Calculated properties

Q: What does AM05 give for In₃Al₂BP₆ [Cm]?
A: The formation energy from the elements is -0.18 eV/atom.

Task: estimate the CHGNet 0.3.0 (machine-learned potential) result for W3MoO12 [Cm] (at 10 GPa).
Answer: average volume per atom 13.7 Å3/atom

Q: What does GW (G0W0@PBE) give for h-boron nitride [P6₃/mmc] (ε_biax = -1.5% in the (0001) plane)?
A: The calculated smallest direct gap is 5.279 eV.
Measurements on BN (hexagonal (h-BN), P63/mmc) find a smallest direct gap of 6.45 eV (film, doped, 300 K, photocurrent excitation spectroscopy).

Q: What does GGA-PBEsol give for ordered AlAs₀.₇₅Sb₀.₂₅ [Cm] (+4.5% biaxial strain in (010), no Poisson relaxation)?
A: The electron effective mass is 0.07 m_e.

Task: estimate the GGA-PBE result for monoclinic disodium carbonate (ε_biax = +1% in the (010) plane).
Answer: d_max from C to its first coordination shell 1.303 Å and relative change in the (010) interplanar spacing -0.525 %

Q: What does PET-OMat-S (machine-learned potential) give for CoCu₃ [Cmmm]?
A: The lowest Γ-point phonon frequency excluding acoustic modes (imaginary reported as negative) is -63.03 1/cm.

Task: estimate the GGA-PBE result for GaAl₂PAs₂ [Cm] (-2.25% biaxial strain in (001), no Poisson relaxation).
Answer: electron effective mass 0.34 m_e

Q: What does GGA-PBE give for GaScO₃ [R3c]?
A: The average volume per atom is 11.0 Å3/atom.